| Compound | Symmetry | System | Functional | Remark | Result | lab value |
|---|---|---|---|---|---|---|
| Al₆N₅P | P31m, trigonal | - | r2SCAN | - | frequency of the lowest Γ-point optical mode (negative values denote imaginary frequencies) 210.6 cm-1; directionally averaged lattice thermal conductivity κL at 300 K 78.84 W/mK; lattice thermal conductivity κ⊥ (normal to c) at 300 K 76.00 W/mK; κL,c(300 K) 84.52 W/mK; orientation-averaged phonon thermal conductivity at 300 K for isotopically pure material 78.87 W/mK | - |
| YCu₃P | P4mm, tetragonal | - | PBEsol | - | basal-plane ρλ 14.53 10⁻¹⁶ Ω m²; ρλ along the c-axis 15.55 10⁻¹⁶ Ω m²; Poisson's ratio νH in the Hill approximation 0.298; longitudinal wave speed cL in a polycrystal 5.497 km s⁻¹; vt (polycrystal) 2.950 km s⁻¹; Debye temperature derived from elastic moduli 398.9 K | - |
| Ba₂AuTlO₄ | P4/mmm, tetragonal | - | PBEsol | - | average DOS within approximately ±0.2 eV of the Fermi level 0.043 states/eV per atom | - |
| TaRh₂ | Cmcm, orthorhombic | - | HSE06 | doubtful: it includes the strain energy of another functional's geometry | ΔHf -0.6 eV per atom | - |
| Cs₂K₂BeAs₂ | R3̄m, rhombohedral | - | HSE06 | - | computed electronic band gap 1.3 eV | - |
| LaAlH6 | Fm-3m | - | HSE06 | - | computed minimum direct band gap 3.823 eV | - |
| K₂CdSiS₃Te | Cm, monoclinic | - | r2SCAN | - | ΔHf -1.0 eV per atom | - |
| CdInAsS | R3m, rhombohedral | - | LDA | doubtful: it includes the strain energy of another functional's geometry | ΔHf -0.4 eV per atom | - |
| TiNb₂CN₂ | P3̄m1, trigonal | - | HSEsol | - | frequency of the lowest Γ-point optical mode (negative values denote imaginary frequencies) 161.9 cm-1 | - |
| LuZrPSe | R3m | - | HSE06 | - | average DOS within approximately ±0.2 eV of the Fermi level 0.204 states/eV per atom; Fermi velocity averaged over the Fermi surface 4.101 10⁵ m/s | - |
| Hf₂CSb | R3̄m, rhombohedral | - | PBEsol | - | ⟨ρλ⟩ (orientational average) 11.37 10⁻¹⁶ Ω m²; basal-plane ρλ 8.657 10⁻¹⁶ Ω m²; ρλ along the c-axis 30.53 10⁻¹⁶ Ω m²; Poisson's ratio νH in the Hill approximation 0.349; longitudinal wave speed cL in a polycrystal 4.241 km s⁻¹; vt (polycrystal) 2.041 km s⁻¹ | - |
| InGa₂AlP₄ | Pm, monoclinic | - | DD-r2SCANH+SOC | - | computed electronic band gap 2.1 eV | - |
| Pd₄Au | Immm, orthorhombic | - | PBEsol | - | frequency of the lowest Γ-point optical mode (negative values denote imaginary frequencies) 67.72 cm-1 | - |
| Na₂Hf₂O₅ | C2/m, monoclinic | - | PBEsol | - | CBM effective mass 0.52 m_e | - |
| RbFe2As2 | I4/mmm | - | r2SCAN | - | a 3.637 Å; cell parameter along the c axis 15.46 Å; theoretical density 5.636 g/cm³; mean NN distance 2.598 Å; mean separation ⟨d⟩ between iron and its 4 closest neighbors 2.381 Å | a = 3.872, c = 14.46 Å (tetragonal ThCr2Si2 type, single crystal, 300 K, four-circle X-ray diffraction) |
| CuO | P4₂/mmc, tetragonal | - | r2SCAN+D4 | - | V/N 11 Å3/atom | CuO (C2/c): volume 9.85 Å³/atom (diffraction) |
| BiSbOS2 | P4/nmm | +3% biaxial strain in the (001) plane | rVV10 | - | V/N 23 Å3/atom | - |
| Pb₂TiSe₂S₂ | Fmm2, orthorhombic | - | PET-OMat-S (machine-learned potential) | - | ΔHf -0.8 eV per atom | - |
| In₃GaBi₄ | I4̄2m, tetragonal | - | HSE06 | - | average DOS within approximately ±0.2 eV of the Fermi level 0.027 states/eV per atom | - |
| ZnTiF6 | R-3 | - | HSE06 | - | computed minimum direct band gap 6.846 eV | - |
| In₃Ga₂As₄Sb | R3m, rhombohedral | (0001) biaxial strain, ε = +1% | PBEsol | - | computed electronic band gap 0.0 eV | - |
| BaMg₂InGa | I4mm, tetragonal | - | r2SCAN+D3(BJ)-ATM | - | average DOS within approximately ±0.2 eV of the Fermi level 0.455 states/eV per atom | - |
| Ag2ZnPbTe4 | I-42m | at 4 GPa | r2SCAN | - | frequency of the lowest Γ-point optical mode (negative values denote imaginary frequencies) 17.42 cm-1 | - |
| D019 WCo3 | P63/mmc | -1% uniaxial strain along [0001] | PBEsol | - | average DOS within approximately ±0.2 eV of the Fermi level 0.779 states/eV per atom; DOS spin polarization near EF -1.82 %; largest single-site spin moment (m_max) 0.279 μ_B; energy relative to the unstrained structure 1.896 meV atom⁻¹; σ (uniaxial, tension positive) -5.043 GPa | - |
| Mo₂Al₃ | Fdd2, orthorhombic | constrained to the Nb₂Al₃ lattice | SOGGA | - | average DOS within approximately ±0.2 eV of the Fermi level 0.768 states/eV per atom | - |
| Mg₂CdZnSe₄ | Pmm2, orthorhombic | - | PBEsol+U | - | V/N 25 Å3/atom | - |
| In₅GaAs₃PSb₂ | P1, triclinic | (010) biaxial strain, ε = -2.4% | PBEsol | - | energy relative to the unstrained structure 7.927 meV atom⁻¹; ⟨σ∥⟩ (tension positive) -1.904 GPa | - |
| La3AuN3 | P4/mmm | - | HSEsol | - | computed electronic band gap 0.0 eV | - |
| Ba₄SSe₃ | P4/mmm, tetragonal | - | r2SCAN | - | hole eff. mass (directional harmonic avg.) 0.565 m_e | - |
| Hf₂ZrN | Cmmm, orthorhombic | +1.2% [010] uniaxial strain | r2SCAN | - | a 4.838 Å; b-axis lattice constant 9.189 Å; cell parameter along the c axis 3.196 Å; theoretical density 10.80 g/cm³; mean NN distance 2.236 Å; shortest N nearest-neighbour distance 2.175 Å | - |
| CsK2TlF4 | Cm | - | PBEsol | - | CBM effective mass 0.83 m_e | - |
| Cr3Si-type Nb₃Pt | - | - | r2SCAN | - | ΔHf -0.5 eV per atom | - |